DFT results

crystal & space group & system & functional & remark & result & observed \\
\hline
AgEuSi2 & I4_1/amd & - & PBE+U & - & ΔH_f -0.34 eV atom⁻¹ & - \\
Ni2PtIrSi4 & Pm & +2% biaxial strain in the (100) plane, other dimensions held & PBE & - & average nearest-neighbor distance ⟨d_NN⟩ 2.391 angstrom; shortest center-to-vertex distance in the Ir coordination polyhedron 2.361 angstrom; maximum first-shell Ir–neighbour separation r_max 2.934 angstrom & - \\
Sb2S3 & - & isolated sheet, on the lattice of Sb2Se3 & PBE+D3(BJ) & - & valence band maximum below the vacuum level 5.52 eV & - \\
GaInN2 & P3m1 & at 9 GPa & PBEsol+D3 & - & mean atomic volume 12.7 Å3/atom & - \\
WNbSSe3 & P3m1 & - & PBE+D3(BJ) & - & average DOS within approximately ±0.2 eV of the Fermi level 0.451 states/eV per atom & - \\
antifluorite Mg2Sn & Fm-3m & at 4.5 GPa & r2SCAN & - & unit-cell parameter a 6.570 angstrom; crystallographic density D_x 3.920 g/cm^3; average nearest-neighbor distance ⟨d_NN⟩ 2.845 angstrom; shortest center-to-vertex distance in the Mg coordination polyhedron 2.845 angstrom; maximum first-shell Mg–neighbour separation r_max 2.845 angstrom; (V − V_0)/V_0 -7.827 % & Mg2Sn (Fm-3m) at ambient pressure: a = 6.75 Å (300 K); Mg2Sn (antifluorite, Fm-3m) at ambient pressure: density = 3.6 g/cm³ \\
Al2GaScO6 & R3 & - & SevenNet-0 (machine-learned potential) & - & K_0 198 GPa & - \\
HfMgH3 & Cmcm & - & PBEsol & - & ΔH_f -0.24 eV atom⁻¹ & - \\
Ba2PdHgO4 & P4/mmm & - & PBE & doubtful & average DOS within approximately ±0.2 eV of the Fermi level 0.251 states/eV per atom & - \\
V2BaO6 & C222 & - & PBE+U & - & unit-cell parameter a 8.599 angstrom; unit cell dimension b 12.95 angstrom; unit-cell parameter c 8.045 angstrom & a = 8.48, b = 12.61, c = 7.92 Å (synchrotron powder X-ray diffraction, on the paper's own axes) \\
Zn6SSe3Te2 & P3m1 & - & PW91 & - & mean atomic volume 24.9 Å3/atom & - \\
CdMgSTe & P3m1 & +1% biaxial strain in the (0001) plane & PW91 & - & calculated smallest direct gap 0.648 eV & - \\
MgCaAsCl & Pmm2 & - & PET-OMat-S (machine-learned potential) & - & lowest ω_opt(Γ) (< 0 if imaginary) 64.68 cm^-1 & - \\
InCuPd2 & P3m1 & on the lattice of Ag2CuIn & BLYP & doubtful & average DOS within approximately ±0.4 eV of the Fermi level 0.709 states/eV per atom & - \\
HfSiO4 & P2_1 & -3% biaxial strain in the (001) plane & r2SCAN & - & energy relative to the unstrained structure 2.529 meV per atom; mean biaxial stress (tension positive) -0.706 GPa & - \\
Y3ScSi6N8O6 & Cm & - & MACE-MPA-0 (machine-learned potential) & - & mean atomic volume 11.8 Å3/atom & - \\